| Compound | Space group | Case | experiment | Theory | Result |
|---|---|---|---|---|---|
| SnS | - | two-dimensional structure | - | HSE06@PBE | CBM depth below vacuum 2.9 eV |
| hexagonal Ni7Gd3BP | P63/mmc, hexagonal | - | - | PBE+U | cell volume per atom 14 A^3/atom |
| cubic Hf2SrBaO6 | Fm-3m, cubic | - | - | PET-MAD-S 1.6 (machine-learned potential) | energy measured from that of the P4/mmm ordering with an unlike-pair fraction of 33% 4.514 meV atom⁻¹ |
| paraelectric NbLiO3 | - | (0001) in-plane biaxial strain of -1.5% | unstrained NbLiO3 (R-3c): a = 5.138, c = 13.499 Å (diffraction); unstrained NbLiO3 (trigonal, R3c): density 4.65 g/cm³ | DFT-PBEsol | cell length a 5.106 Å; length of lattice vector c 13.80 Å; density 4.729 g/cm3; mean NN distance 1.932 Å; shortest Li nearest-neighbour distance 1.921 Å; longest Li–neighbour distance in the first coordination sphere 1.921 Å |
| tetragonal TiHfPb2O6 | P4/mmm, tetragonal | - | - | DFT-PBE | harmonic average of the effective mass of holes over crystal directions 0.428 m0 |
| monoclinic ordered Sn0.4Ge0.6Se | C2/m, monoclinic | - | - | PET-OMat-S (machine-learned potential) | cell volume per atom 25 A^3/atom |
| orthorhombic TiBaO3 | - | - | TiBaO3 (P4mm): band gap 3.4 eV (bulk) | PBE+SOC | calculated bandgap 2.2 eV |
| cubic ordered In0.75Al0.25P | P-43m, cubic | (001) in-plane biaxial strain of -1.2% | In0.75Al0.25P (alloy, P63mc): band gap 2.05 eV (nanostructure, 300 K, cathodoluminescence) | DFT-PBE | calculated smallest valence-to-conduction band gap at the same k-point 1.044 eV |